{"formula": "Nb3W2Mo", "sg": "P2/m", "xc": "r²SCAN", "D_calc [g cm⁻³]": 12.25, "mean nearest-neighbour (NN) spacing [Å]": 2.721, "lattice constant a [Å]": 2.798, "b lattice parameter [Å]": 4.555, "unit cell dimension c [Å]": 7.894, "cell angle beta (conventional cell) [degrees]": 90.20}
{"formula": "orthorhombic hafnium germanate", "sg": "Pmn2_1", "measured": "HfGeO4 (I41/a): volume = 10.34 Å³/atom (diffraction)", "xc": "GGA-PBEsol", "average volume per atom [Å^3/atom]": 10.5}
{"formula": "cubic Hf3TiC4", "sg": "Pm-3m", "xc": "HSE", "average volume per atom [Å^3/atom]": 11.9}
{"formula": "tetragonal lithium gallium sulfide", "sg": "P-4m2", "xc": "PBEsol on HSE06 bands with spin–orbit coupling", "electron mobility (directional average, 300 K) [cm²/Vs]": 256.3, "ab-plane electron mobility μe at T = 300 K [cm²/Vs]": 257.0, "electron mobility (∥ c, 300 K) [cm²/Vs]": 254.9, "μh (300 K, directional average) [cm²/Vs]": 14.48, "mobility of holes parallel to the basal plane at T = 300 K [cm²/Vs]": 16.00, "μh (∥ c, 300 K) [cm²/Vs]": 11.44}
{"formula": "RbInMo2O8", "sg": "P-3m1", "xc": "HSE06+BSE", "Eb (lowest direct exciton) [eV]": 2.483, "lowest bright exciton energy [eV]": 3.978, "refractive index at 589 nm including excitonic effects": 1.804}
{"formula": "RbYIn2F6", "sg": "R3", "xc": "HSE", "calculated Eg [eV]": 4.26}
{"formula": "tetragonal CsPb2F5", "sg": "I4/mmm", "case": "-1.6% uniaxial strain parallel to [100]", "xc": "r²SCAN", "total energy per atom referenced to zero strain [meV per atom]": 1.169, "applied uniaxial stress (σ > 0 for tension) [GPa]": -1.207}
{"formula": "monoclinic K3Bi3Te2SSe3", "sg": "Cm", "xc": "r²SCAN", "static relative permittivity": 44.7}